Simulation summary

| Compound | Symmetry | Case | experimental value | Functional | Result |
|---|---|---|---|---|---|
| KV3O8 | P21/m | - | - | r2SCAN+rVV10 | mass per unit volume 3.22 g cm⁻³; formation energy ΔEcp relative to the most competing phases 9 meV/atom; cohesive energy (E_coh) 5.74 eV atom⁻¹ |
| monoclinic BaLa2Ga2As4 (barium lanthanum gallium arsenide) | P21/c | - | - | DFT (r2SCAN) | cell volume per atom 27.8 Å³ per atom |
| orthorhombic ScPdAs (scandium palladium arsenide) | Pnma | - | - | DFT (r2SCAN) | bulk modulus B0 131 GPa |
| monoclinic CuNiO2 (copper nickel oxide) | C2/m | (10-1) surface plane | - | DFT (r2SCAN) | surface energy σ 0.79 J/m² |
| La2Co4Cu5Ag | C2/m | - | - | PBEsol+DMFT at 600 K with a fixed double counting, paramagnetic | Eg (DMFT, paramagnetic) 0.0 eV; DMFT mass enhancement 1/Z 1.94; electronic specific heat coefficient γ per formula unit from dynamical mean-field theory 78.8 mJ/(mol K²); maximum DMFT instantaneous local moment √⟨m_z²⟩ 1.61 μB; largest long-time local moment (z component, paramagnetic DMFT) 0.82 μB |
| orthorhombic Fe2SBr2 | Ibam | - | - | r2SCAN+rVV10 | largest atom-resolved magnetic moment 3.42 μB; μ_0M_s 0.00 T |
| hexagonal MoRe3C2 (molybdenum rhenium carbide) | P-6m2 | - | - | DFT (r2SCAN) | cell volume per atom 11.7 Å³ per atom |
| rhombohedral LaNiInRuO6 | R3 | - | - | r2SCAN+U | total magnetic moment per atom 0.00 μB per atom |
| CaCu3O4 | Pm-3n | - | - | r2SCAN+U | shear modulus 70 GPa; Young's modulus E 184 GPa |
| orthorhombic Mn2HfV2O6 (manganese hafnium vanadium oxide) | Pnma | - | - | r2SCAN+U | cell volume per atom 11.4 Å³ per atom |
| triclinic CoIr2S5 (cobalt iridium sulfide) | P-1 | - | - | r2SCAN+rVV10 | calculated bandgap 0.00 eV |
| triclinic Zr3NS4O17F5 | P1 | - | - | DFT (r2SCAN) | total magnetic moment per atom 0.00 μB per atom |
| tetragonal ZnMn4O5 (zinc manganese oxide) | I-4 | - | - | hybrid DFT (HSE06) | largest atom-resolved magnetic moment 4.00 μB; μ_0M_s 0.00 T; energy advantage of parallel spin alignment over the best alternative arrangement -162 meV per magnetic atom |
| monoclinic Ba3FeWN5 (barium iron tungsten nitride) | C2/c | - | - | DFT (r2SCAN) | largest atom-resolved magnetic moment 3.07 μB; μ_0M_s 0.00 T; energy advantage of parallel spin alignment over the best alternative arrangement -399 meV per magnetic atom |
| monoclinic ordered In0.25Al0.75N | Cm | - | - | DFT (r2SCAN) | shear modulus 103 GPa; Young's modulus E 261 GPa |
| monoclinic MnV11N6H2 | Cm | double counting: following, bands: r2scan, kelvin: 600 | - | r2SCAN+DMFT at 600 K | DMFT magnetic-ion character of the band-edge states (lesser of the two edge values, 0 if there is no gap or a broad band defines it) 0.00 % |
| triclinic Tl2Te3O7 | P-1 | - | - | r2SCAN+rVV10 | formation energy -1.08 eV atom⁻¹ |
| CoPtGa2O6 | I41/acd | - | - | r2SCAN+U | cell volume per atom 10.6 Å³ per atom |
| CuO | Pbcm | - | - | r2SCAN+U | largest altermagnetic band splitting 0.11 eV; average altermagnetic spin splitting 0.016 eV; energy by which the lowest altermagnetic ordering is favored over its best non-AM competitor 5.6 meV per magnetic atom |
| rhombohedral La8Ti5ReO24 (lanthanum titanium rhenium oxide) | R-3 | - | - | r2SCAN+U | formation energy -3.53 eV atom⁻¹ |
| tetragonal alumina | I4/m | - | Al2O3 (R-3c): volume = 8.49 Å³/atom (diffraction) | DFT (r2SCAN) | cell volume per atom 12.6 Å³ per atom |
| monoclinic PdIn2GeTe5 | P21 | - | - | r2SCAN+rVV10 | mass per unit volume 6.13 g cm⁻³; formation energy ΔEcp relative to the most competing phases 68 meV/atom; cohesive energy (E_coh) 3.22 eV atom⁻¹; electronic density of states at the Fermi level N(EF) 0.27 per eV per atom |
| cubic iron(III) iodide | Fd-3m | - | - | r2SCAN+U+rVV10 | bulk modulus B0 20 GPa |
| orthorhombic In12P10S3 | Cmc21 | - | - | AMSET (on r2SCAN's bands) | electron mobility μn in the solar cell 834.2 cm² V⁻¹ s⁻¹; hole mobility μp in the solar cell 51.1 cm² V⁻¹ s⁻¹ |
| hexagonal CsZnSb (cesium zinc antimonide) | P63/mmc | - | - | r2SCAN+rVV10 | formation energy -0.50 eV atom⁻¹ |
| monoclinic CuMnS4 (copper manganese sulfide) | P21/c | (021) surface plane | - | DFT (r2SCAN) | surface energy σ 0.50 J/m² |
| tetragonal vanadium antimonate | I41md | - | - | r2SCAN+U | largest atom-resolved magnetic moment 1.53 μB; μ_0M_s 0.35 T; energy advantage of parallel spin alignment over the best alternative arrangement 2.3 meV per magnetic atom |
| FeSc2RuTe6 | Pm | - | - | r2SCAN+rVV10 | total magnetic moment per atom 0.01 μB per atom |
| orthorhombic KCuNiF6 (potassium copper nickel fluoride) | Pnma | - | - | r2SCAN+U | calculated minimum direct band gap 0.10 eV |
| L21 ScCo2Ge(331) | - | - | - | DFT (r2SCAN) | work function φ 3.57 eV |
| monoclinic La2FeRhTe6 (lanthanum iron rhodium telluride) | P21/c | - | - | r2SCAN+rVV10 | total magnetic moment per atom 0.00 μB per atom |
| tetragonal Sr4Tc5O15 (strontium technetium oxide) | P4/m | - | - | DFT (r2SCAN) | total magnetic moment per atom 0.00 μB per atom |